Simulation summary

crystal & symmetry & system & method & remark & ionization energy [eV] & lab value \\
\hline
gallium aluminum arsenide (Ga$_2$AlAs$_3$) & Imm2, no. 44 & (100) surface plane, 10.2-Å-thick slab & DFT-PBE & - & 5.07 & - \\
Li2ZnGeO4 & C2/m & (010) surface, 4.4 Å film & HSE06@PBE & - & 6.83 & - \\
PtZnO2 & P4/nmm & sheet, 3 layers & LAK & - & 5.92 & - \\
GeBiSbSe$_4$ & R3m, no. 160 & isolated sheet, 1 ML & optB88-vdW & doubtful & 5.17 & - \\
Pb2SSe & P4/mmm & (110) surface, 9.0 Å film & DFT-r2SCAN & - & 4.54 & - \\
barium strontium titanium oxide (BaSrTiO$_4$) & I4mm, no. 107 & (100) surface plane, 7.9-Å-thick slab & DFT-PBEsol & - & 3.80 & - \\
MoW$_2$S$_4$Se$_2$ & - & isolated sheet & DFT-r2SCAN & - & 5.77 & - \\
LaYO$_3$ (lanthanum yttrium oxide) & R32, no. 155 & (10$\bar{1}$0) surface plane, 5.2-Å-thick slab & DFT-PBEsol & - & 4.11 & - \\
monoclinic ZrO2 & P21/c & (010) surface, 10.5 Å film & DFT-r2SCAN & - & 3.73 & - \\
sodium gallium selenide (NaGaSe$_2$) & I4/mcm, no. 140 & (101) surface plane, 9.9-Å-thick slab & PBE+D3(BJ) & - & 5.37 & - \\
GaSe (gallium(II) selenide) & - & neutral Se-site vacancy (VSe) in a sheet, 36-atom host supercell & DFT-HSE06 & doubtful & 5.80 & - \\
GeSi$_2$N$_4$(010) surface & P2$_1$/m, no. 11 & 7.5-Å-thick slab & DFT (LDA) & - & 6.11 & - \\
ZnTe & F-43m & (110) surface, 6.6 Å film & HSE06@PBE & - & 5.77 & ionisation energy 5.76 eV ((110) face) \\
wurtzite InP & P63mc & (11-20) surface, 4.2 Å film & PBE+D4 & - & 5.59 & InP (F-43m): ionisation energy 5.7 eV (photoemission threshold) \\
scheelite-type strontium molybdate(001) surface & I4$_1$/a, no. 88 & 12.2-Å-thick slab & RPBE & - & 7.04 & - \\
zinc tin oxide (ZnSn$_3$O$_4$) & I4mm, no. 107 & isolated sheet, 3 monolayers & B3LYP & doubtful & 5.77 & - \\